Compound, Space group, Case, observed, Functional, Remark, Computed band gap Eg [eV]
W2O2I3Br5, P1, -, -, HISS+SOC, -, 0.93
HgSn2Pb2S5, Cm, -, -, HSE, -, 1.03
SRO, I4/mcm, +1% (110) biaxial strain, "unstrained SrRuO3 (phase not stated): band gap 0 eV (metallic, no gap)", PBEsol+DMFT, -, 0.00
Al4Ru, P-6m2, at the lattice parameters of AgAl4, -, HSE, -, 0.00
AlOsMn, P4/nmm, under uniaxial strain of -2% in the [100] direction, -, GGA-PBEsol, -, 0.00
SbSO, I4/mmm, "+2% uniaxial strain along [110], other dimensions held", -, HISS, doubtful, 0.60
YCuTe2, R3m, -, "YCuTe2 (low-temperature trigonal, P-3m1): band gap 0.6 eV (ceramic)", TPSS, -, 0.24
FeB-type titanium monoboride, -, -, "band gap 0 eV (a metal, no gap)", HSE, -, 0.00
GaLiRbCsH6, P3m1, -, -, DD-r2SCANH, -, 3.68
Li3SbS4, P-43m, +0.5% biaxial strain in the (001) plane, -, HISS, -, 2.76
CsAsS2, R-3m, -, -, DD-RSH-CAM, -, 1.43
PdHf2H2, I4/mmm, -, -, HSE, -, 0.00
IrPtSi2, Pmn21, -, -, HSE, -, 0.00
Al3BN2P2, P-4m2, -, -, HSE, -, 1.13
potassium hexafluororuthenate(V), R-3, -, -, TASK, -, 2.48
cubic SrF2, Fm-3m, started as Pnma, -, HSE, doubtful: a label or description may not fit the structure that was computed, 9.02
Cu2TlAlSe4, I-4, -, -, TASK, -, 0.29
Zn4SnSe5, I-4, -, -, B3LYP, -, 2.47
AlZn3La2, Cm, -, -, DFT-LDA, -, 0.00
MoNbZr2N4, Pmm2, -, -, HSE, -, 0.00
InRu2Ta, Fm-3m, -, -, HSE, doubtful, 0.41
InZnY10, I4/mmm, -, -, WC, -, 0.00
ordered Sn0.375Ge0.25Si0.375, P3m1, at a pressure of 1 GPa, -, HSE, -, 0.00
Al7Ti, P2/m, -, -, TPSS, -, 0.00